When Rb₂MgCdF₆ (rubidium magnesium cadmium fluoride) [#225] ((001)-plane biaxial strain: +0.75%) is calculated with HSEsol, the computed Eg (direct) is 7.123 eV.

When NaAg4Cl5 [I4/mmm] (+1.5% uniaxial strain along [001]) is calculated with r2SCAN+D4, the computed Eg (direct) is 2.999 eV.

When AgAsCO [P21/m] is calculated with r²SCAN, the computed Eg (direct) is 1.804 eV.

We ran GW (G0W0@r2SCAN) on CdTiSeO₆ [#149] and found that its computed Eg (direct) is 3.995 eV.

When Ba₂NF [#166] ((0001)-plane biaxial strain: +1.6%) is calculated with HSE, the computed Eg (direct) is 1.838 eV.

We ran GGA-PBEsol on MgZnS2 [R3m] (-1.5% biaxial strain in the (0001) plane) and found that its computed Eg (direct) is 2.423 eV.

When MgZn₃Se₄ (magnesium zinc selenide) [#156] (at the lattice parameters of MgZn₃S₄) is calculated with revM11, the computed Eg (direct) is 7.907 eV.

When MgZn₃STe₃ [#160] is calculated with r2SCAN+D3(BJ)-ATM, the computed Eg (direct) is 1.712 eV.

When C₆N₆O₃ [#176] (at 1 GPa) is calculated with HSE06+D3(BJ), the computed Eg (direct) is 3.623 eV.

We ran HSE on HfZrTi₂S₈ (hafnium zirconium titanium sulfide) [#156] and found that its computed Eg (direct) is 1.252 eV.

We ran PBEsol+D3(BJ) on Ga₃AlN₄ (gallium aluminum nitride) [#121] ((001)-plane biaxial strain: -1.2%) and found that its computed Eg (direct) is 2.310 eV. Measurements on Ga3AlN4 (alloy, P63mc) find a band gap of 3.95 eV (film, 106 nm, 300 K, spectroscopic ellipsometry).

We ran HSE06@PBE on Rb₂NaRhF₆ (rubidium sodium rhodium fluoride) [#225] and found that its computed Eg (direct) is 4.375 eV.

When BrCl [Cmcm] (+1% biaxial strain in the (100) plane) is calculated with rVV10 (remark: doubtful: it relaxed to a cell whose proportions differ from the given one's by over 8%), the computed Eg (direct) is 1.555 eV.

When Ge₂Si [#141] ((110)-plane biaxial strain: +1%) is calculated with GGA-PBEsol, the computed Eg (direct) is 0.417 eV.

When In₂AlN₃ (indium aluminum nitride) [#164] ((0001)-plane biaxial strain: -0.8%) is calculated with SG4, the computed Eg (direct) is 1.210 eV.

When Be2SSe [I-42d] (at 10 GPa) is calculated with DD-r2SCANH, the computed Eg (direct) is 3.988 eV.

We ran B3LYP+SOC on BeCdZn₂S₄ (beryllium cadmium zinc sulfide) [#121] and found that its computed Eg (direct) is 3.580 eV, its isotropic shear modulus μ (Hill approximation) is 36.06 GPa, its modulus of elasticity (Hill average) is 92.23 GPa, its c11 is 104.8 GPa, its c12 is 54.69 GPa and its c13 is 53.45 GPa.

When BNbO₄ [#216] is calculated with MS0, the computed Eg (direct) is 5.204 eV.

We ran DD-PBE0+SOC on Lu₃AgO₆ (lutetium silver oxide) [#10] and found that its computed Eg (direct) is 2.459 eV.

When ZnTiN₂ (zinc titanium nitride) [#122] is calculated with GGA-PBEsol, the computed Eg (direct) is 2.503 eV.

We ran HSE on Pb₃SnS₃Se [#160] (remark: doubtful: the cell may not be fully relaxed) and found that its computed Eg (direct) is 0.538 eV.

We ran SCAN+rVV10 on 2H-YCuO₂ and found that its computed Eg (direct) is 3.030 eV.

We ran r2SCANh on Ga₂PbBr₆ (gallium lead bromide) [#146] ((0001)-plane biaxial strain: -3%) and found that its computed Eg (direct) is 3.646 eV.

When CaBe₂N₂ (calcium beryllium nitride) [#140] is calculated with r²SCAN, the computed Eg (direct) is 3.024 eV.